DFT results

Q: What does DFT (PBE) give for AuNiPdSn (P3m1) (+1.2% biaxial strain in the (11-20) plane)?
A: The volume is 18.8 Å³ per atom.

Q: What does SevenNet-l3i5+D3(BJ) (machine-learned potential) give for MgZn5O6 (R3)?
A: The volume is 12.1 Å³ per atom.

Task: estimate the DFT (PBEsol) result for RuMnO4 (Pmmm) (-3% biaxial strain in the (001) plane).
Answer: volume 9.3 Å³ per atom

Task: estimate the DFT (PBEsol) result for Ga2NAs (P3m1).
Answer: volume 16.6 Å³ per atom

Q: What does DFT (PBE) give for Pb2ZrSnO6 (I4/m)?
A: The volume is 14.4 Å³ per atom.

Q: What does SevenNet-l3i5 (machine-learned potential) give for SnWO5 (I4mm) (at 6 GPa)?
A: The volume is 18.0 Å³ per atom.

Q: What does PET-MAD-S 1.6 (machine-learned potential) give for SrCdF4 (P4/nmm)?
A: The volume is 14.5 Å³ per atom.

Q: What does PET-MAD-S 1.6 (machine-learned potential) give for Cd3Hg3Se2Te4 (P3m1)?
A: The volume is 33.3 Å³ per atom.

Task: estimate the DFT (PBEsol) result for CGeSi (Imma).
Answer: volume 14.7 Å³ per atom

Task: estimate the DFT (PBEsol) result for TaWSi4 (Cmmm).
Answer: volume 13.9 Å³ per atom

Q: What does PET-MAD-S 1.6 (machine-learned potential) give for SnSi2O6 (C2) (+1.5% uniaxial strain along [100])?
A: The volume is 14.4 Å³ per atom.

Q: What does DFT (PBEsol) give for AlBN2 (P3m1) (at 16 GPa)?
A: The volume is 7.8 Å³ per atom.

Task: estimate the DFT (PBE) result for Mg6CuSn (Amm2).
Answer: volume 21.3 Å³ per atom

Task: estimate the DFT (PBE) result for Mo3Fe3B (Fd-3m).
Answer: volume 12.3 Å³ per atom

Q: What does Stillinger-Weber (force field) give for Hg3S2Se (P3m1) (at 2 GPa)?
A: The volume is 25.3 Å³ per atom.

Q: What does DFT (PBEsol) give for β′-CuZn?
A: The volume is 12.4 Å³ per atom.
As measured, it has a volume of 12.77 Å³/atom (diffraction).

Q: What does DFT (PBE) give for InGaO3 (Cm) (+1.5% biaxial strain in the (100) plane)?
A: The volume is 12.6 Å³ per atom.
As measured, unstrained InGaO3 (P63/mmc) has a volume of 11.42 Å³/atom (diffraction).

Task: estimate the MACE-MPA-0 (machine-learned potential) result for L12 Fe3Ni (Pm-3m) (+0.5% uniaxial strain along [001]).
Answer: volume 11.6 Å³ per atom

Q: What does DFT (PBE) give for gold (+1.6% uniaxial strain along [001])?
A: The volume is 18.2 Å³ per atom.
As measured, unstrained Au (Fm-3m) has a volume of 16.96 Å³/atom (diffraction).

Q: What does vdW-DF-C09 give for Ir2PtRuSi4 (Pm)?
A: The volume is 14.2 Å³ per atom.

Q: What does DFT (PBE) give for Ti2CN (P4/mmm) (at 8 GPa)?
A: The volume is 9.6 Å³ per atom.

Q: What does DFT (PBE) give for KMgSb (P4/nmm) (-4.5% biaxial strain in the (110) plane)?
A: The volume is 30.8 Å³ per atom.
Measurements on unstrained KMgSb (P4/nmm) find a volume of 31.65 Å³/atom (diffraction).

Task: estimate the PET-OMat-S (machine-learned potential) result for ordered TaAs1.5P0.5 (Cm) (+1% uniaxial strain along [001]).
Answer: volume 18.0 Å³ per atom

Task: estimate the SevenNet-0 (machine-learned potential) result for ErNbC2 (R-3m).
Answer: volume 13.3 Å³ per atom